First-principles data

Compound & Symmetry & Case & Functional & Remark & Result & measured \\
\hline
tantalum vanadium nitride Ta$_3$V$_3$N$_{10}$ & Amm2, #38 & - & r2SCAN & - & longest Ta bond length in the first coordination shell 2.170 Å & - \\
Bi2CN2O2 & P-3m1 & +2.4% biaxial strain in the (10-10) plane & DD-PBE0 & - & calculated minimum vertical band gap 3.196 eV & - \\
C6N6O3 & P21/c & at 2 GPa & HSE06+D3(BJ) & - & calculated band gap 5.05 eV & - \\
Y$_5$P$_4$S & Immm, #71 & - & r2SCAN & without LO-TO splitting & highest-frequency Γ mode without LO–TO splitting 311 cm^-1 & - \\
Y2AuZn & Fm-3m & - & SCAN+rVV10 & - & heat of formation -0.81 eV per atom & - \\
Sn$_7$Si$_2$C$_3$ & P3m1, #156 & under 6 GPa pressure & LAK & - & mean density of states in a window of roughly ±0.4 eV centred on E$_F$ 0.339 states/eV per atom & - \\
Ti-Hf-Al compound Ti$_6$HfAl & P-6m2, #187 & - & WC & doubtful: it includes the strain energy of another functional's geometry & heat of formation -0.06 eV per atom & - \\
Cr-Co compound Cr$_3$Co & Pm-3n, #223 & under uniaxial strain of +1.6% in the [001] direction, other dimensions fixed & PBEsol & - & net spin moment 0.35 Bohr magnetons per atom & - \\
gamma-GaSe & R3m & +1.5% uniaxial strain along [11-20] & optB88-vdW & - & hole effective mass m$_h$* harmonically averaged over directions 0.264 m₀ & GaSe (phase not stated): hole mass = 0.5 m_e (density-of-states, approximate value, p-type, Hall constant) \\
ruthenium germanide Ru$_7$Ge$_4$ & Imm2, #44 & - & PBEsol & - & calculated band gap 0.00 eV & - \\
Al$_2$Ga$_2$S$_5$Se & C2, #5 & (001) biaxial strain, ε = -0.75% & HSE06 & - & calculated minimum vertical band gap 2.318 eV; hole effective mass m$_h$* harmonically averaged over directions 0.608 m₀; total energy per atom referenced to zero strain 1.489 meV per atom; average in-plane stress (tensile positive) -1.646 GPa & - \\
RuPtAgAl & F-43m & - & HSE06 & doubtful & cell volume per atom 15.4 Å^3/atom & - \\
orthorhombic MnCoGe & - & sheared by +1.12% between the [100] and [001] axes & SOGGA & - & mean density of states in a window of roughly ±0.4 eV centred on E$_F$ 0.629 states/eV per atom; degree of spin polarisation around E$_F$ -30.21 %; highest spin moment of any atom 3.029 Bohr magnetons & unstrained MnCoGe (Pnma): ordered moment = 3.54 μB (for Mn, 1.2 K, neutron powder diffraction) \\
D024 TiPt3 & P63/mmc & +3.38% shear strain between [0001] and [11-20] & TPSS & - & mean density of states in a window of roughly ±0.4 eV centred on E$_F$ 0.559 states/eV per atom & - \\
C$_8$H$_{12}$O$_4$ & P-1, #2 & - & DD-r2SCANH & - & calculated minimum vertical band gap 7.531 eV & - \\
MgPbSSe & R3m, #160 & [0001] axis strained uniaxially by -2.4% & PBEsol & doubtful & one-third of the trace of the high-frequency dielectric tensor 10.22; static refractive index n(0) averaged over directions 3.196 & - \\
Nb-W-Mo compound NbW$_2$Mo$_4$ & C2/m, #12 & under 12 GPa pressure & SOGGA & - & mean density of states in a window of roughly ±0.2 eV centred on E$_F$ 0.476 states/eV per atom & - \\
strontium manganese oxide Sr$_3$Mn$_2$O$_5$ & Cmmm, #65 & - & r2SCAN & - & net spin moment 0.70 Bohr magnetons per atom & - \\
Y-Pd compound YPd & Cmcm, #63 & - & HSE06 & - & incompressibility 85 GPa & - \\
palladium bismuth telluride Pd$_2$BiTe$_3$ & P-3m1, #164 & - & PET-OMat-S (machine-learned potential) & - & elastic modulus C$_{44}$ 24.29 GPa; Poisson's ratio (Voigt–Reuss–Hill average) 0.337; polycrystalline P-wave velocity 2.982 km/s; polycrystalline transverse sound velocity 1.479 km/s; Debye temperature derived from elastic moduli 166.3 K & - \\
Mg-Zn compound Mg$_7$Zn & P-6m2, #187 & [1-100] axis strained uniaxially by -0.5% & HSE06 & - & cell volume per atom 21.5 Å^3/atom & - \\
Pb$_3$Sb$_2$O$_8$ & C2/m, #12 & (001) biaxial strain, ε = +1.5% & r2SCAN+rVV10 & - & hole effective mass m$_h$* harmonically averaged over directions 1.382 m₀; total energy per atom referenced to zero strain 1.389 meV per atom; average in-plane stress (tensile positive) 1.074 GPa & - \\
cesium chromium fluoride Cs$_2$CrF$_5$ & P4/mmm, #123 & - & PBEsol+DMFT & - & largest paramagnetic-state d-shell local moment at long times 2.927 Bohr magnetons; maximum instantaneous local moment of a d shell 3.010 Bohr magnetons & - \\
CrRhF6 & P-31c & on the lattice of CuRhF6 & r2SCAN & - & net spin moment 0.38 Bohr magnetons per atom & - \\